Computed values

When undoped Se (grey (trigonal), P3121) is measured, the band gap is 1.8 eV. At the HSE06+D3(BJ) level, a neutral Se interstitial in trigonal Se (P3221) (27-atom cell) shows a calculated widest band gap in the vicinity of the Fermi level of 0.684 eV and a calculated ε(lowest unoccupied) − ε(highest occupied) of 0.684 eV. According to PW91, the (11-20) surface of Sc3AlN4 (R-3m) (6.3 Å film) (remark: doubtful: it includes the strain energy of another functional's geometry) has a surface formation energy of 2.50 J/m². At the DFT (LDA) level, the (100) face of theta-Al2O3 (22.7 Å film) shows an average nearest-neighbour interatomic distance of 1.778 angstrom, a slab thickness d between the centres of the outermost atoms of 20.91 angstrom and a shortest interatomic contact of 1.741 angstrom. According to MACE-MPA-0 (machine-learned potential), TaNbO5 (P21/m) has a volume of 14.4 Å^3/atom. At the r²SCAN+D3(BJ) level, Zr2SnPtS8 (C2/m) shows a calculated minimum vertical band gap of 1.229 eV. At the DFT-PBE level, the (100) surface of TiNbCu2 (P2/m) (9.6 Å film) shows a density of electronic states g(E) within roughly 0.2 eV on either side of the Fermi level of 1.077 states/eV per atom. When LiTaO3 (R3c) is measured, a = 5.15, c = 13.756 Å (298 K, powder XRD) and the density is 7450 kg/m³ (single crystal, trigonal 3m). According to DFT-PBEsol, ferroelectric LiTaO3 (R3c) has a lattice parameter a of 5.144 angstrom, a c of 13.78 angstrom, a ρ_calc of 7.442 g/cm3, an average nearest-neighbour interatomic distance of 1.945 angstrom and an average nearest-neighbor distance around Li (CN = 6) of 2.162 angstrom. At the AM05 level, orthorhombic titanium vanadium silicide TiVSi4 (Amm2) (remark: doubtful: it includes the strain energy of another functional's geometry) shows a formation energy from the elements of -0.57 eV atom⁻¹. At the LDA+U level, the (111) face of cuprite (Cu2O) (9.9 Å film) (remark: doubtful: it includes the strain energy of another functional's geometry) shows a surface formation energy of 1.07 J/m². According to DFT (LDA), the (11-20) face of trigonal Al3 As1 P2 (P3m1) (9.8 Å film) (remark: doubtful: it includes the strain energy of another functional's geometry) has a surface formation energy of 1.03 J/m². At the optB88-vdW level, the (110) surface of PtNiZn2 (Pmmm) (10.7 Å film) shows a density of electronic states g(E) within roughly 0.2 eV on either side of the Fermi level of 0.370 states/eV per atom. According to DFT-PBE, a neutral P interstitial in trigonal Al1 Ga1 N1 P1 (P3m1) (under +0.8% of biaxial strain in the (0001) plane, 32-atom cell) (remark: doubtful: the moment doesn't fit the electron count, so bands are partly filled on this k-mesh) has a net magnetic moment of the simulation cell (spin only) of 0.859 μ_B and a max. atomic spin moment ms of 0.072 μ_B.